First-principles data

AuSb, atomically thin sheet
functional: PBE+D3(BJ)
remark: doubtful
work function Φ: 4.1 eV

orthorhombic tridymite (SiO₂) (#20)
functional: revPBE
volume per atom: 16 Å³/atom
measured: volume 15.08 Å³/atom (diffraction)

SiGe (P-6m2), -0.8% biaxial strain in the (0001) plane
functional: MACE-MPA-0 (machine-learned potential)
volume per atom: 22 Å³/atom

GeBiSb3Te7 (P3m1)
functional: LDA
computed min. direct gap: 0.152 eV

ordered W₀.₅Mo₀.₅S₁.₅Se₀.₅ (#8)
functional: PBE+D3(BJ)
computed band-gap energy: 0.8 eV

ordered Sn₀.₁₂₅Si₀.₃₇₅Ge₀.₅ (#8), biaxially strained by +0.75% in the (100) plane
functional: r2SCAN
longest Ge–neighbour distance in the first coordination sphere: 2.600 angstrom
perpendicular strain ε_⊥ along the (100) normal: -0.207 %

simple cubic Sb
functional: PBEsol
Fermi velocity averaged over the Fermi surface: 16.21 10⁵ m/s
G_H: 23.71 GPa
E_VRH: 63.41 GPa
elastic stiffness c11: 158.6 GPa
elastic stiffness c12: 18.07 GPa
elastic stiffness c44: 9.05 GPa
measured: Sb (R-3m): shear modulus 19.8 GPa, Young's modulus 78 GPa (293 K)

NaMgAs (#129), +0.75% uniaxial deformation along [001]
functional: HSE06@PBE
computed band-gap energy: 1.6 eV